We ran DFT (PBEsol) on Hf9W4S in P63/mmc (+2% biaxial strain in the (0001) plane) and found that its calculated band gap is 0.00 eV.
We ran r2SCAN meta-GGA on SnBi2ZnO6 in R3 and found that its calculated band gap is 3.47 eV.
We ran HSE06 hybrid DFT on Al3InO6 in R3 and found that its calculated band gap is 5.45 eV.
When barium titanium oxide in Amm2 is calculated with r2SCAN meta-GGA, the calculated band gap is 2.68 eV. Experimentally, BaTiO3 (tetragonal, P4mm) has a band gap of 3.3 eV.
When TiNbBa2O6 in P4/mmm ((110) in-plane biaxial strain of +2%) is calculated with SCAN, the calculated band gap is 0.00 eV.
When a sheet of GeSe is calculated with r2SCAN+rVV10, the calculated band gap is 0.69 eV.
We ran DFT (PBE) on dicalcium stannate in Pbam (under +3.6% shear between [100] and [010]) and found that its calculated band gap is 2.95 eV. Measurements on unstrained Ca2SnO4 (Pbam) find a band gap of 5.05 eV.
When RuTiBa2O6 in P4/mmm ((001) in-plane biaxial strain of -1%) is calculated with DFT (PBEsol), the calculated band gap is 0.00 eV.
We ran PBE0@PBE on AlGaN2 in P4/mmm and found that its calculated band gap is 3.12 eV.
We ran PBE+D3(BJ) on Sn3ZnO4 in P4mm and found that its calculated band gap is 0.53 eV.
We ran GFN1-xTB (tight binding) on WMoS2Se2 in P-6m2 ((0001) in-plane biaxial strain of +0.75%) and found that its calculated band gap is 1.21 eV. In experiments on WMoS2Se2 (alloy, P63/mmc), the optical gap is 1.74 eV (nanostructure, UV-Vis absorbance).
When GaAlAs2 in Cm (Cm-type order, 44% pairs of dissimilar atoms) is calculated with PBEsol+D3(BJ), the calculated band gap is 0.97 eV.